Calculated properties

AlBiO3 in C2/m, -1% biaxial strain in the (001) plane; MS1; computed electronic band gap 2.47 eV
Mg2Cd2Hg2Te3S3 in C2; PET-MAD-S 1.6 (machine-learned potential); volume 29.3 Å³ per atom
Ba2Br5 in Ibam, -2.25% (001) biaxial strain; HSE12s; computed electronic band gap 0.00 eV
Ga2Al2N3P in P3m1, +1.6% (0001) biaxial strain; HSE12s (remark: without LO-TO splitting); maximum zone-center phonon frequency (no LO-TO splitting) 771 1/cm
Pt3Au in P4/mmm; DFT (PBEsol); E_form 0.04 eV/atom
InBN2 in P-4m2, -1.5% (110) biaxial strain; DFT (r2SCAN); strain component in the direction normal to (110) 1.491 %
TaHfC2 in R3m; DFT (r2SCAN); resistivity–mean free path product in the basal plane 10.11 10⁻¹⁶ Ω m²; ρλ product along [001] 26.02 10⁻¹⁶ Ω m²
BeTe in P4_2/mnm, [110] axis strained uniaxially by +2%; DFT (r2SCAN); lowest Γ-point phonon frequency excluding acoustic modes (imaginary reported as negative) 27.44 1/cm; orientationally averaged electronic relative permittivity εr,∞ 6.520; static refractive index n(0) averaged over directions 2.554; vs experimental value: unstrained BeTe (F-43m): electronic permittivity = 6.9, refractive index = 2.65 (at 589 nm)
Sr2AgAuBi2 in Cm; DFT (r2SCAN); average DOS within approximately ±0.4 eV of the Fermi level 0.060 states/eV per atom; mixing energy relative to SrAuBi and SrAgBi in the P63mc structure 3.139 meV per atom
Pt2GeO6 in C2/m; rVV10; average electron effective mass 0.88 mₑ
ordered Ta0.5Nb0.5Pt2Al3 in I4/mmm; PET-OMat-S (machine-learned potential); bulk modulus 135 GPa
ordered Zr2Se0.25S0.75 in Imm2; PET-MAD-S 1.6 (machine-learned potential); GH 48.41 GPa; Young's modulus (Voigt–Reuss–Hill average) 126.5 GPa; maximum zone-centre vibrational frequency of the computational cell 324.1 1/cm; mixing energy relative to Zr2S and Zr2Se in the P63/mmc structure 6.839 meV per atom; Poisson's ratio (Hill) 0.307; polycrystalline longitudinal sound velocity 5.379 km s⁻¹